Simulation summary

DFT (PBE) predicts that Pb2HfTiO6 (Pmm2) (remark: doubtful) has a m_e* of 1.10 m0.
GLLB-SC predicts that W3MoO12 (I4mm) (+0.5% biaxial strain in the (001) plane) has a calculated min. direct gap of 1.803 eV.
HSE06@PBE predicts that an atomically thin sheet of cadmium(II) iodide (CdI2) has a calculated bandgap energy of 3.37 eV.
vdW-DF-cx predicts that SnCdS2 (P4mm) (remark: doubtful) has a D(E) averaged from about 0.2 eV below to about 0.2 eV above E_F of 0.193 states/eV per atom.
PET-OMAD-S (machine-learned potential) predicts that half-Heusler MgAuSn (F-43m) has a volume per atom of 22.0 Å3/atom. Experimentally, MgAuSn (F-43m) has a volume of 21.95 Å³/atom (diffraction).
DFT (PBEsol) gives NiCu2 (Fm-3m) an aggregate compressional wave velocity V_P of 4.317 km/s, a polycrystalline shear wave velocity of 0.992 km/s and a Debye temperature from elastic constants of 143.2 K.
PBE+U predicts that KCaCrO3 (Cmce) has a net magnetization of 0.00 μB/atom.
PET-OMAD-S+D3(BJ) (machine-learned potential) gives GaAlSb2 (R3m) (-2% biaxial strain in the (0001) plane) a volume per atom of 27.1 Å3/atom.
PBE+U gives pyrochlore Y2Mn2O7 (FM spin arrangement) a net magnetization of 0.55 μB/atom. Experiment gives Y2Mn2O7 (Fd-3m) a saturation moment per atom of 0.4818 μB (powder, 5 K, magnetization versus field).
PET-OMAD-S (machine-learned potential) predicts that TaGe (P63/mmc) (at 4 GPa, starting from the wurtzite structure) has a H − H_ZB of -780.1 meV per atom.
rev-vdW-DF2 predicts that an atomically thin sheet of ordered W0.5Mo0.5VO5 has an electron affinity of 5.70 eV.
PET-OMat-S (machine-learned potential) predicts that L10 NiFe (P4/mmm) has a ΔE_f of -0.06 eV atom⁻¹.
r2SCAN meta-GGA gives MnReO5 (Pnma) a net magnetization of 0.00 μB/atom.
PBE0 predicts that rock-salt LiCl (Fm-3m) (at 3 GPa) has a calculated bandgap energy of 9.03 eV. As measured, LiCl (NaCl structure, Fm-3m) at ambient pressure has a band gap of 9.5 eV (approximate value).
r²SCAN+D3(BJ)-ATM gives ordered In0.25Ga0.75Te0.5Se0.5 (P3m1) (-1% uniaxial strain parallel to [0001]) a volume per atom of 28.6 Å3/atom.
PBE+D3(BJ) gives ZrGeTe (P4/nmm) (+1.2% uniaxial strain parallel to [001]) a mean strain normal to the load axis of -0.448 %.
DFT (PBEsol) predicts that Ga2AlN3 (P3m1) (-1.5% biaxial strain parallel to (0001)) has a m_e* of 0.23 m0.
DFT (PBEsol) predicts that ordered Hg0.5Zn0.5S (R3m) (lattice fixed to that of CdZnS2) has an average nearest-neighbor distance of 2.366 angstrom and a mean bond length between the Hg site and its 4 nearest neighbours of 2.505 angstrom.
DFT (PBEsol) predicts that Fe2Co (Fmmm) (+1.5% biaxial strain in the (010) plane) (remark: doubtful) has a D(E) averaged from about 0.2 eV below to about 0.2 eV above E_F of 0.772 states/eV per atom.
DFT (PBE) gives Sr2ZrSnO6 (P4/mmm) (under 6 GPa pressure) a relative change in volume ΔV/V_0 of -3.666 %.
PBE+D3(BJ) predicts that ordered Hf0.5Zr0.25Ti0.25S2 (P2/m) has a ΔE_f of -1.61 eV atom⁻¹.
TPSS predicts that BiSb (Fm-3m) has a ΔE_f of 0.03 eV atom⁻¹.
DFT (PBE) predicts that BaSr2P2O8 (R-3m) (+4.5% biaxial strain parallel to (0001)) has a lattice parameter along the a axis of 5.768 angstrom, a c lattice constant of 19.99 angstrom, a crystal density of 4.346 g/cc, an average nearest-neighbor distance of 1.792 angstrom, a min. P–1NN distance of 1.555 angstrom and a d_max from P to its first coordination shell of 1.572 angstrom.
revPBE predicts that CuAlC2O6 (R-3) (+0.75% biaxial strain parallel to (0001)) has a calculated min. direct gap of 1.415 eV.